Calculated properties

Formula, Symmetry, System, Functional, Remark, Result, measured
T2-MgAl2C2, P-3m1, at 2 GPa, DFT (PBE), -, calculated smallest direct gap 2.938 eV, -
tetragonal TiCoCu2, P4mm, -, DFT (PBEsol), -, lattice constant a 3.037 Å; lattice constant c 5.245 Å; density 8.027 g/cm³; mean distance to the nearest neighbour 2.449 Å, -
beta-MoSi2, -, -, PET-OMAD-S (machine-learned potential), -, volume 13.2 Å³/atom, MoSi2 (I4/mmm): volume = 13.42 Å³/atom (diffraction)
cubic Zn4Se3S, P-43m, -, PET-OMAD-S (machine-learned potential), -, transverse speed of sound in a polycrystal 2.392 km/s; elastic Debye temperature 286.0 K, -
rhombohedral ZnCS3, R-3c, -, RPBE, -, hole mass (harmonic mean over directions) 0.885 m_e, -
tetragonal Ga2AlN3, I-4m2, -, DFT-LDA, -, volume 10.8 Å³/atom, -
diamond (C), -, at 5 GPa, DFT (PBEsol), without LO-TO splitting, top optical phonon 1324 cm-1, "C (diamond, Fd-3m) at ambient pressure: highest zone-centre phonon = 1332 cm⁻¹ (single crystal, T2g, Raman)"
CaC2-type BaO2, -, +3% shear strain between [110] and [001], r2SCAN meta-GGA, -, calculated band gap 2.74 eV, -